Computed values

UCoP2 (#129), uniaxial strain ε = +2% along [001] by DFT-HSE06 (remark: doubtful) -> strain energy 3.371 meV per atom, stress along the uniaxial loading direction (positive for tension) 3.417 GPa
In6WO12 (#148), uniaxial strain ε = +3.6% along [0001] by DFT (LDA) -> calculated bandgap energy 1.77 eV
Pt2In (P63/mmc) by DFT-r2SCAN -> mean density of states in a window of roughly ±0.2 eV centred on EF 0.262 states/eV per atom
Ti2Al3Ir3 (#166) by BEEF-vdW -> mean density of states in a window of roughly ±0.4 eV centred on EF 0.498 states/eV per atom
PbCd3SeTe3 (#25), ε_biax = -0.5% in the (001) plane by DFT-PBEsol -> strain energy 0.206 meV per atom, average of the two in-plane principal stresses (tension taken as positive) -0.148 GPa
ZrTeSe4 (#12) by HSE06+D3(BJ) -> calculated bandgap energy 0.81 eV
Ag3Sn (#225), at the lattice parameters of Pd3Sn by WC -> calculated bandgap energy 0.00 eV [experiment: unstrained Ag3Sn (Pmmn): band gap 0 eV (a metal, no gap)]
NaLaTi2O6 (#123) by DFT-PBEsol -> cell volume per atom 11.6 Å³ per atom
Fr2AsOF5 (#107), ε = -2.4% along [110], all other strain components zero by DFT (LDA) -> average electron effective mass 0.64 m_e
Cs2NaMnH6 (#164) by AM05 -> formation energy per atom -0.09 eV/atom
LaNiNb2O7I (#123) by DFT-HSE06 -> calculated bandgap energy 0.00 eV
Ba2AgAuIn (#59) by SCAN+rVV10 (remark: doubtful: it includes the strain energy of another functional's geometry) -> formation energy per atom -0.60 eV/atom
In6AsP5 (#157), +4.5% [11-20]/[1-100] shear strain by DFT-r2SCAN -> strain energy 5.478 meV per atom, shear stress τ 1.491 GPa
Rb2SBr4 (#139), +3% [100]/[001] shear strain by DFT (LDA) -> calculated minimum direct band gap 1.877 eV
Ca2In (#63), at 3 GPa by DFT-r2SCAN -> cell volume per atom 29.3 Å³ per atom [experiment: Ca2In (Pnma) at ambient pressure: volume 32.53 Å³/atom (diffraction)]
Zr3TiC2Pb2 (#156) by WC -> calculated bandgap energy 0.00 eV